DFT results

- K2O (space group Pnma): r2SCAN formation energy -1.14 eV per atom [measured: K2O (Fm-3m): formation enthalpy -361.5 kJ/mol, or -1.249 eV/atom (298 K)]
- Hf(CO3)2 (space group P2_1/c): r²SCAN+rVV10 formation energy -2.19 eV per atom
- BaCu3SbO5 (space group P2/c): r2SCAN formation energy -1.44 eV per atom
- MgB2C6 (space group P2_1/c): r2SCAN formation energy -0.07 eV per atom
- rock-salt ScSb: r²SCAN+rVV10 formation energy -1.13 eV per atom [measured: formation enthalpy -224 kJ/mol (298 K, direct synthesis calorimetry)]
- Zr2MnRu (space group Fm-3m): r2SCAN formation energy -0.30 eV per atom
- Cu2HfRuS5 (space group I-4): r²SCAN+rVV10 formation energy -0.86 eV per atom
- Sr3Ca5Mn8O24 (space group Pmc21): r²SCAN+U formation energy -2.52 eV per atom
- YMnInO5 (space group C2/m): r²SCAN+U formation energy -2.54 eV per atom
- IrPtSnSiSb (space group P-3m1), spin polarization neglected: r²SCAN+rVV10 formation energy -0.40 eV per atom
- Nd2EuVSe6 (space group Pnn2): r2SCAN formation energy -1.82 eV per atom
- B6Sb (space group R-3m): r²SCAN+rVV10 formation energy 0.00 eV per atom
- Mn2CoNi2 (space group C2/m): r2SCAN formation energy -0.12 eV per atom
- Mo2O5 (space group P-1): r²SCAN+U formation energy -1.93 eV per atom
- Sr4O3 (space group P6_3/mmc): r2SCAN formation energy -2.39 eV per atom
- Al2MoO6 (space group P2_1/c): r2SCAN formation energy -2.74 eV per atom
- SrZr3N3S2F (space group Amm2): r2SCAN formation energy -2.15 eV per atom
- Li6Ni3Fe5CrO15 (space group P-1): r²SCAN+U formation energy -1.83 eV per atom
- DyMn2Si2 (space group I4/mmm): r2SCAN formation energy -0.64 eV per atom
- CuCoB2O5 (space group C2/c): r²SCAN+U formation energy -1.95 eV per atom
- CrV(PO4)N (space group C2): r2SCAN formation energy -2.04 eV per atom
- TaGe9 (space group P2_1/c): r2SCAN formation energy 0.00 eV per atom
- Mn2Si3O8 (space group P222_1): r2SCAN formation energy -2.65 eV per atom
- PtGa2SiS6 (space group P-1): r²SCAN+rVV10 formation energy -0.70 eV per atom